Computed values

According to r2SCAN, NbRuIrMo (Pmmm) (on the lattice of NbRuIrCo) has an electronic DOS in a window of about ±0.2 eV centered on the Fermi energy of 0.871 states/eV per atom and a Fermi velocity averaged over the Fermi surface of 6.181 10⁵ m/s.

At the r2SCAN level, Ti4Fe (I4/m) (at 6 GPa) (remark: without LO-TO splitting) shows a highest phonon wavenumber at q = 0 (without LO–TO splitting) of 300 cm^-1.

At the optB88-vdW level, V4S5Te3 (P3m1) shows an electronic DOS in a window of about ±0.4 eV centered on the Fermi energy of 0.827 states/eV per atom, a spin polarization P close to the Fermi level of 44.44 % and a largest atomic spin magnetic moment of 1.172 μ_B.

According to PBEsol, Al2BAs3 (P3m1) has a V/N of 19.8 Å³ per atom.

At the r2SCAN level, CaMgTl2 (Fm-3m) shows a heat of formation of -0.33 eV/atom.

According to HSE06, HfNbSi2C4 (P3m1) (-0.75% biaxial strain in the (0001) plane) has an electronic DOS in a window of about ±0.2 eV centered on the Fermi energy of 0.340 states/eV per atom, an energy relative to the unstrained structure of 1.633 meV per atom and a mean biaxial stress (tension positive) of -2.810 GPa.

According to M08-SO, LaHBr2 (R3m) has a computed bandgap energy of 7.09 eV.

At the DD-RSH-CAM level, Na2PbI4 (Cmmm) (+2.4% biaxial strain in the (001) plane) shows a computed bandgap energy of 4.59 eV.

At the TM level, LaFeGa5 (P4/mmm) (remark: not the ground state; doubtful) shows a V/N of 18.1 Å³ per atom.

According to PBEsol, AgTlTe (P-6m2) has a V/N of 28.9 Å³ per atom. In experiments on AgTlTe (Pnma), the volume is 27.63 Å³/atom (diffraction).

At the HSE06 level, CsInW2O8 (P-3m1) (-2% biaxial strain in the (10-10) plane) shows a computed bandgap energy of 6.30 eV.

At the r2SCAN level, V4GaGe (P4/mmm) (-1% biaxial strain in the (001) plane) shows a lowest zone-center optical phonon frequency (negative if imaginary) of 136.8 cm^-1.

According to r2SCAN, WCo5 (P-62m) (remark: without LO-TO splitting) has a highest phonon wavenumber at q = 0 (without LO–TO splitting) of 268 cm^-1.

At the SevenNet-l3i5 (machine-learned potential) level, K2NiBr5 (I4mm) shows a single-crystal elastic constant C44 of 4.03 GPa, a polycrystalline Poisson's ratio ν (Hill average) of 0.365, a polycrystalline longitudinal sound velocity of 2.230 km s⁻¹, an aggregate shear-wave velocity V_S of 1.029 km s⁻¹ and a Debye temperature derived from elastic moduli of 107.4 K.

At the PBEsol level, Na2AgTlBr5Cl (P1) (remark: doubtful: the gap is so narrow that the bands may be inverted) shows a hole effective mass (harmonic mean over directions) of 1.097 m₀.

At the PET-OMat-S (machine-learned potential) level, Au2AgPd2Sn (P-4m2) (remark: without LO-TO splitting) shows a highest phonon wavenumber at q = 0 (without LO–TO splitting) of 176 cm^-1.

At the PBEsol level, RbSrBiBr6 (P312) (remark: without LO-TO splitting) shows a highest phonon wavenumber at q = 0 (without LO–TO splitting) of 158 cm^-1.

At the PBEsol level, Li3Tl (Fm-3m) shows an electronic DOS in a window of about ±0.2 eV centered on the Fermi energy of 0.383 states/eV per atom and a Fermi velocity averaged over the Fermi surface of 8.593 10⁵ m/s.

According to PBEsol, In2Al2AsSb3 (Pmm2) has a polycrystalline longitudinal sound velocity of 4.134 km s⁻¹, an aggregate shear-wave velocity V_S of 2.268 km s⁻¹ and a Debye temperature derived from elastic moduli of 242.2 K.

At the r2SCAN level, Mg2AuRh (P4/mmm) shows a basal-plane resistivity due to electron-phonon scattering at room temperature of 6.021 μΩ·cm, a phonon resistivity ρ_ph parallel to c at room temperature of 6.638 μΩ·cm, a dimensionless electron–phonon coupling λ_el-ph of 0.136 and an electron mean free path λ (300 K) of 34.20 nm.

At the HSE06 level, Sn3Ge5 (Cm) (+2% biaxial strain in the (001) plane) shows a V/N of 28.0 Å³ per atom.

At the PBEsol level, Al3PAsSb (Cm) shows a computed lowest direct band-gap energy E_dir of 0.765 eV.

At the WC level, ZrAgCu (I4mm) shows a computed bandgap energy of 0.00 eV.

At the r2SCAN level, K2YInO4 (P2/m) shows a mass per unit volume of 4.705 g cm⁻³, a mean nearest-neighbor separation of 2.377 Å, an a-axis length of 5.830 Å, a unit cell dimension b of 3.390 Å, a cell parameter along the c axis of 6.487 Å and an angle β between the conventional lattice vectors a and c of 107.8 degrees.